BiBa4Te2Br [I4/mmm, #139] / DFT-HSE06 / energy of formation -1.9 eV/atom
C12Cl8N4S2 [C2/m, #12], at 1 GPa / HSE06+D3 / volume 16 Å³/atom
ScHf2VC4 (scandium hafnium vanadium carbide) [P2/m, #10], in the unit cell of ScHf2TaC4 / DFT-PBEsol / calculated band gap 0.0 eV
ordered Mg0.25Hg0.5Zn0.25Te [P-4m2, #115] / DFT-HSE06 / volume 33 Å³/atom
MoN (molybdenum nitride) [P63/mmc, #194] / DFT-r2SCAN / elastic constant C33 768.5 GPa / elastic constant C44 228.8 GPa / Poisson's ratio (Hill average) 0.253 / longitudinal speed of sound in a polycrystal 8.539 km/s / transverse speed of sound in a polycrystal 4.909 km/s / elastic Debye temperature 752.7 K
V-Co compound VCo2 [Immm, #71], in the unit cell of VPt2 / DFT-r2SCAN (remark: doubtful) / Poisson's ratio (Hill average) 0.054 / longitudinal speed of sound in a polycrystal 4.154 km/s / transverse speed of sound in a polycrystal 2.852 km/s / elastic Debye temperature 380.0 K
TaCu2 [Cmcm] / DFT-r2SCAN / volume 14 Å³/atom
MgGa2S4 [R3m] / DFT-PBEsol / volume 19 Å³/atom; vs experiment: MgGa2S4 (C2/c): volume = 20.81 Å³/atom (diffraction)